Within BLYP, LaIr2 (Fd-3m) is found to have an E_form of -0.8 eV per atom.
Within PBEsol, Au2HfAl (Fm-3m) is found to have an E_form of -0.5 eV per atom.
Within vdW-DF2, TlSe-type InTlTe2 is found to have an E_form of -0.4 eV per atom.
Within revPBE+D3, Zr5Ge3 (P63/mcm, no. 193) is found to have an E_form of -0.9 eV per atom.
Within HSE06, corrected for spin-orbit coupling, IrHo (Pm-3m, no. 221) is found to have an E_form of -1.0 eV per atom. As measured, IrHo (Pm-3m) has a formation enthalpy of -161 kJ/mol (298 K, high temperature calorimetry).
Within PBEsol, HoMnO3 (P63cm) is found to have an E_form of -2.7 eV per atom.
ThBa3Se7 (Imm2, no. 44) was studied in vdW-DF-cx, where its E_form equals -1.7 eV per atom.
V5Ge3 (I4/mcm, no. 140) was studied in LDA, where its E_form equals -0.4 eV per atom. Experiment gives it a formation enthalpy of -331.8 kJ/mol (tetragonal, 298 K).
Ca10Ge16B6O51 (Pba2, no. 32) was studied in B3LYP, where its E_form equals -2.4 eV per atom.
LiNO3 (R-3c, no. 167) was studied in PET-OMATPES (a learned potential that was trained on r2SCAN), at its own relaxed structure and not DFT's, where its E_form equals -1.0 eV per atom. As measured, it has a formation enthalpy of -115.47 kcal/mol (298 K).
Within RPA, Ti2Ga (P63/mmc) (on the r2SCAN structure) (remark: from hcp Ti) is found to have an E_form of -0.4 eV per atom. When Ti2Ga (P63/mmc) is measured, the formation enthalpy is -117 kJ/mol (give or take 0.015, by high-temperature direct synthesis calorimetry).
cubic WNa2O4 was studied in PET-MAD (a learned potential that was trained on r2SCAN), at its own relaxed structure and not DFT's, where its E_form equals -2.3 eV per atom. In the lab, it shows a formation enthalpy of -1545 kJ/mol (reaction calorimetry).